Benchmark for vacancy-ordered double perovskite Cs2PtCl6 (Fm-3m)

### Lattice constant a
| source | value | notes |
|---|---|---|
| r2SCAN meta-GGA | 10.32 Å | calculated |
| DFT (PBEsol) | 10.2 Å | calculated |
| measured | 10.2 Å | K2PtCl6 type |

### Volume
| source | value | notes |
|---|---|---|
| rev-vdW-DF2 | 29.82 Å³/atom | calculated |
| DFT-LDA | 26.53 Å³/atom | calculated |
| DFT (PBEsol) | 29.44 Å³/atom | calculated |
| optB88-vdW | 29.29 Å³/atom | calculated |
| vdW-DF3-opt1 | 28.06 Å³/atom | calculated |
| SCAN | 29.92 Å³/atom | calculated |
| SevenNet-l3i5 (machine-learned potential) | 32.6 Å³/atom | calculated |
| MACE-MPA-0 (machine-learned potential) | 34 Å³/atom | calculated |
| LAK | 29.93 Å³/atom | calculated |
| DFT (PBE) | 32.77 Å³/atom | calculated |
| r²SCAN+SOC | 30.71 Å³/atom | calculated |
| HSEsol | 29.95 Å³/atom | calculated |
| PET-OMat-S (machine-learned potential) | 32.92 Å³/atom | calculated |
| r2SCAN meta-GGA | 30.68 Å³/atom | calculated |
| measured | 29.35 Å³/atom | diffraction |
| measured | 29.41 Å³/atom | diffraction |

### Band gap
| source | value | notes |
|---|---|---|
| HSE06@PBE | 3.39 eV | calculated |
| DFT (PBEsol) | 1.96 eV | calculated |
| r²SCAN+rVV10 | 2.17 eV | calculated |
| GW (G0W0@r²SCAN) | 4.48 eV | calculated |
| r2SCAN meta-GGA | 2.29 eV | calculated |
| GW (G0W0@PBEsol) | 4.31 eV | calculated |
| DFT (PBE) | 1.97 eV | calculated |
| BLYP | 1.91 eV | calculated |
| GW (G0W0@PBE) | 4.37 eV | calculated |
| DFT-LDA | 1.84 eV | calculated |
| HSE06 hybrid DFT | 3.42 eV | calculated |
| rev-vdW-DF2 | 1.75 eV | calculated |
| rSCAN | 2.26 eV | calculated |
| PBE0 | 4.22 eV | calculated |
| measured | 2.16 eV | optical gap, powder |

### Highest zone-center phonon (calculated without LO-TO splitting)
| source | value | notes |
|---|---|---|
| r²SCAN+rVV10 | 333 cm⁻¹ | calculated |
| r2SCAN meta-GGA | 330.8 cm⁻¹ | calculated |
| DFT (PBEsol) | 333.8 cm⁻¹ | calculated |
| measured | 335 cm⁻¹ | powder, Raman |
| measured | 338.9 cm⁻¹ | low-temperature Raman |

### Density
| source | value | notes |
|---|---|---|
| DFT (PBEsol) | 4.221 g/cm³ | calculated |
| HSEsol | 4.15 g/cm³ | calculated |
| r²SCAN+rVV10 | 4.3 g/cm³ | calculated |
| r2SCAN meta-GGA | 4.05 g/cm³ | calculated |
| measured | 4.197 g/cm³ | - |